Calculated properties

Experimentally, PdSn4 (Aea2) has a volume of 23.55 Å³/atom (diffraction). PBEsol gives PdSn₄ (P4/nbm) an average volume per atom of 23.5 A^3/atom. PBEsol gives lead substituting for aluminum (Pb_{Al}) (site 2 of 2) in ordered In₀.₅Al₀.₅N (P3m1) ((0001) biaxial strain ε∥ = -0.75% (ordered-cell indexing), 1 of 8 sublattice sites) a cell parameter a of 3.287 Å, a lattice parameter c of 11.12 Å, an average of the 4 shortest interatomic distances from the doping site of 2.211 Å and a lattice volume change on a per-atom basis of 1.907 %. rVV10 gives a sheet of ordered HfS₀.₅Se₁.₅ (P2/m) (number of layers: 1) an E_vac − E_VBM of 5.80 eV. When undoped LuPO4 (I41/amd) is measured, the band gap is 8.3 eV. PBEsol gives a neutral lithium interstitial defect (Liᵢ) in scheelite-type lutetium phosphate (24-site supercell) a calculated largest Eg near the Fermi energy of 5.851 eV and a calculated HOMO-LUMO gap of 0.000 eV. LDA predicts that a sheet of HfSnS2Te2 (P2/m) (1 layer) (remark: doubtful) has a workfunction of 5.66 eV. PBEsol predicts that a neutral V vacancy in Ta2VO6 (C2/m) (36-atom cell) (remark: doubtful: the cell isn't fully relaxed) has a cell spin magnetic moment of 7 μ_B and a largest on-site spin moment of 1.797 μ_B. r2SCAN+rVV10+SOC predicts that CuGePS (R3m) has a calculated band gap of 0.00 eV. PBEsol predicts that InNiF₆ (R3̄) has a density of states within about 0.4 eV of the Fermi energy of 0.338 states/eV per atom, a DOS spin polarization near EF of 85.49 % and a largest on-site spin moment of 0.795 μ_B. HSE06 gives tetragonal perovskite potassium niobate a calculated largest Eg near the Fermi energy of 2.953 eV and a calculated HOMO-LUMO gap of 2.953 eV. LDA gives arsenic substituting for selenium (As_{Se}) (next to 2 Bi, 3 In and 1 La) in LaIn₂BiSe₄ (P2/m) (1/16 substitution) (remark: doubtful: it includes the strain energy of another functional's geometry) a substitution energy E_sub of 0.93 eV. As measured, Mn2Ga5 (P4/mbm) has a volume of 15.19 Å³/atom (293 K, diffraction). SevenNet-l3i5 (machine-learned potential) predicts that Mn₂Ga₅ (P4/mbm) has an average volume per atom of 14.9 A^3/atom. r2SCAN+D3(BJ) predicts that a neutral Si vacancy (6-fold site) in Sc3Si5 (P1) (32-atom cell, Si-rich) has an E_form of 1.21 eV. PBEsol gives a neutral Ga vacancy (site 6 of 7) in Ga7P3As3Sb (Cm) (42-atom cell, from the pure elements) (remark: doubtful: it relaxed to a cell whose proportions differ from the given one's by over 8%) an E_form of 3.10 eV. PBEsol gives a (100)-oriented Ti₄CoCu₃ surface (I4mm) (d_slab = 6.4 Å) a calculated band gap of 0.00 eV. HSE06 predicts that the (110) surface of TiCu2Ga (Fm-3m) (6.3 Å film) has a calculated band gap of 0.00 eV. r2SCAN+rVV10 gives a (110)-oriented Pb₄SnS₅ surface (I4/m) (d_slab = 13.1 Å) an electron affinity χ of 3.20 eV.